Compound	Symmetry	System	Theory	Result	measured
BiSbSe3	R3m	-	PBE+D3	incompressibility 31 GPa	-
CaC2-II	C2/c	-	PET-MAD-S 1.6 (machine-learned potential)	atomic volume 16 Å3/atom	CaC2 (P-1): volume = 16.32 Å³/atom (diffraction)
SnTiMoSe6	Cm	-	rev-vdW-DF2	formation energy from the elements -0.6 eV atom⁻¹	-
WVS2Se2	P3m1	+1% biaxial strain in the (0001) plane	PBE+D3(BJ)	net magnetization 0.1 Bohr magnetons per atom	-
MnNi4	I4/mmm	-	PBE	unit-cell edge length a 2.550 Å; c lattice constant 17.48 Å; density 8.470 g/cm3; mean NN distance 2.497 Å	-
WAl3N2	Imm2	-	PBE	atomic volume 12 Å3/atom	-
fluorite-type cobalt disilicide	-	+1% axial strain in the [111] direction	PBEsol	lowest optical phonon frequency at Γ (imaginary shown as negative) 334.3 cm-1	-
CaSnHf2O6	Amm2	-	PBEsol	average electron effective mass 0.77 m_0	-
BaSrGe2O6	P4/mmm	-	r2SCAN	theoretical min. direct gap 0.902 eV	-
SnPt3SSe7	P3m1	under biaxial strain of +2.4% in the (0001) plane	PBE+D3(BJ)	(0001) out-of-plane strain -3.791 %	-
2H-carborundum	P6_3mc	under biaxial strain of +2% in the (0001) plane	HSE06@PBE	theoretical min. direct gap 4.779 eV	unstrained SiC (cubic, F-43m): smallest direct gap = 6.0 eV (300 K)
cubic double perovskite barium yttrium niobate	-	+0.75% axial strain in the [111] direction	PBE	static dielectric constant 84	unstrained Ba2YNbO6 (Fm-3m): static permittivity = 29 (ceramic, 300 K, at 4.9 GHz)
TaMo2ReS8	P2/m	at 4.5 GPa	rev-vdW-DF2	density of states N(E) averaged over approximately EF ± 0.4 eV 0.466 states/eV per atom	-
CsCl-type PdMg	-	-	LDA	density of states N(E) averaged over approximately EF ± 0.2 eV 0.410 states/eV per atom	-
ZrTi2VO8	Cmm2	-	revPBE	net magnetization 0.1 Bohr magnetons per atom	-
Co3PdMn2	P3m1	+4.5% [0001]/[11-20] shear strain	PBEsol	mean NN distance 2.400 Å; d_min(Pd–first shell) 2.515 Å; longest Pd bond length in the first coordination shell 2.696 Å	-